Sr<sub>2</sub>MnTiO<sub>6</sub> in Fm-3m, cubic was studied in r2SCAN+U, where its atomic volume equals 11.4 Å³ per atom. Ca4VO5 in R-3m was studied in r2SCAN+U, where its ρ equals 3.75 g/cc and its energy relative to competing phases equals 26 meV/atom. Within DFT (r2SCAN), EuPdAu<sub>4</sub> in R3m, rhombohedral is found to have a net spin moment of 1.15 Bohr magnetons per atom. Within GW (G0W0@HSE06), RbBiClF6 in P-1 is found to have a calculated band gap E<sub>g</sub> of 4.93 eV. Within DFT (r2SCAN), GdRu<sub>6</sub>P<sub>4</sub> in P-6m2, hexagonal is found to have a largest site-resolved magnetic moment of 7.01 μB, a magnetisation μ<sub>0M</sub> of 0.00 T, a spin polarization ratio at the Fermi energy (absolute value) of 0.0 % and a FM stabilisation energy against the most favourable competing order of -2 meV per magnetic atom. BaIr2B2 in I4/mmm was studied in DFT (r2SCAN), where its bulk elastic modulus equals 109 GPa. LiNbO<sub>2</sub> in R-3m, rhombohedral was studied in DFT (r2SCAN), where its atomic volume equals 9.6 Å³ per atom. When LiNbO2 (P63/mmc) is measured, the volume is 9.66 Å³/atom (diffraction). Zr3Ga2 in P4/mbm was studied in DFT (PBE), where its ρ equals 6.84 g/cc, its cohesion energy equals 5.32 eV per atom and its electronic density of states at the Fermi level N(E<sub>F</sub>) equals 1.05 per eV per atom. Ca<sub>3</sub>HfTe<sub>2</sub>Br<sub>6</sub> in R-3m, rhombohedral was studied in r2SCAN+rVV10, where its atomic volume equals 32.0 Å³ per atom. La<sub>2</sub>Pd<sub>9</sub>Zn<sub>2</sub>Al<sub>6</sub> in R-3m, rhombohedral was studied in DFT (PBE), where its ρ equals 7.75 g/cc, its energy relative to competing phases equals 62 meV/atom, its cohesion energy equals 4.18 eV per atom and its electronic density of states at the Fermi level N(E<sub>F</sub>) equals 0.44 per eV per atom. HfNbOs<sub>2</sub> in Fm-3m, cubic was studied in DFT (r2SCAN), where its ρ equals 16.42 g/cc, its cohesion energy equals 7.70 eV per atom and its electronic density of states at the Fermi level N(E<sub>F</sub>) equals 0.72 per eV per atom. Re<sub>3</sub>S<sub>2</sub>Cl<sub>5</sub> in I-4, tetragonal was studied in DFT (PBE), where its atomic volume equals 35.2 Å³ per atom. Within DFT (r2SCAN), Ti<sub>3</sub>Tl in Pm-3m, cubic is found to have a formation energy of -0.07 eV per atom. Within PBE0, RbF<sub>2</sub> in I4/mmm, tetragonal is found to have a calculated band gap E<sub>g</sub> of 5.32 eV. Within hybrid DFT (HSE06), KInO<sub>2</sub> in I-42d, tetragonal is found to have a calculated smallest direct band-gap energy E<sub>g</sub>,dir of 3.13 eV. Within DFT (r2SCAN), LaSbSe in P2<sub>1</sub>/m, monoclinic (no spin) is found to have a ρ of 6.63 g/cc, a cohesion energy of 4.75 eV per atom and an electronic density of states at the Fermi level N(E<sub>F</sub>) of 0.019 per eV per atom.